compound; space group; case; observed; method; remark; computed bandgap energy [eV]
AgCuCd4; C2/m; keeping the AgCuZn4 lattice; -; HSE; -; 0.00
C5H4N2O2; P2_1/m; at 2 gigapascals; -; DD-r2SCANH; -; 5.90
MnCuGa2; P4/mmm; -; -; MS-B86bl; -; 0.00
Mo3Rh2Cu3; R32; -; -; HISS; -; 0.00
ScLuO3; R-3c; keeping the YLuO3 lattice; -; LDA; -; 2.61
ordered In0.75Ga0.25TaO4; C2; -; -; HSE; -; 5.25
LiLuRhSb; F-43m; keeping the LiScRhSb lattice; -; r2SCAN+SOC; -; 0.95
Sc3SiS2; Immm; under biaxial strain of +1% in the (001) plane; -; GGA-PBEsol; -; 0.00
aluminum diboride (AlB2); P6/mmm; ε = +3% along [11-20], all other strain components zero; -; optB86b-vdW; -; 0.00
CsRbK2Pt2Te4; C2; -0.5% biaxial strain in the (010) plane; -; DD-r2SCANH+SOC; -; 1.94
Mg2Co2Si; P4/mbm; -; -; PBEsol+SOC; -; 0.00
ordered Ga1.5Al1.5N2P; P3m1; uniaxially strained by -3% along [11-20]; -; GGA-PBEsol; -; 0.00
CBr3F3Ge; C2/m; at 1 gigapascals; -; rVV10; -; 2.74
MgNbRh2; Fm-3m; keeping the MgNbFe2 lattice; -; HSE; -; 0.00
C16H30Si2; P-1; at 1.5 gigapascals; -; HSE06+D3(BJ); -; 4.75
MnFe2In3; Cmmm; -; -; PBEsol+DMFT; -; 0.00
ordered KZr0.5Ti0.5O3; Cm; uniaxially strained by +1.6% along [100]; -; GW (G0W0@r2SCAN); -; 4.35
Rb2PbSe2; Ibam; -; -; HSE12; -; 2.20
Rb2I3BrF2; I4mm; -; -; HISS; -; 2.71
Zr2FeIr2CoAl2; P-4m2; ε = +1.5% along [001], all other strain components zero; -; HSE; -; 0.00
ordered Hf0.5Ti0.5Ir3; Fm-3m; -; -; PBEsol+DMFT; -; 0.00
ordered ZnGa1.5Al0.5O4; R-3m; -; -; HSE06@PBE; -; 4.66
Zr4Ti2BSb2; Amm2; +2% biaxial strain in the (100) plane, other dimensions held; -; GGA-PBEsol; -; 0.00
tetraindium tritelluride (In4Te3); Pnnm; -4.5% biaxial strain parallel to (100), zero out-of-plane strain; unstrained In4Te3 (Pnnm): band gap 0.46 eV; HSE; doubtful; 0.31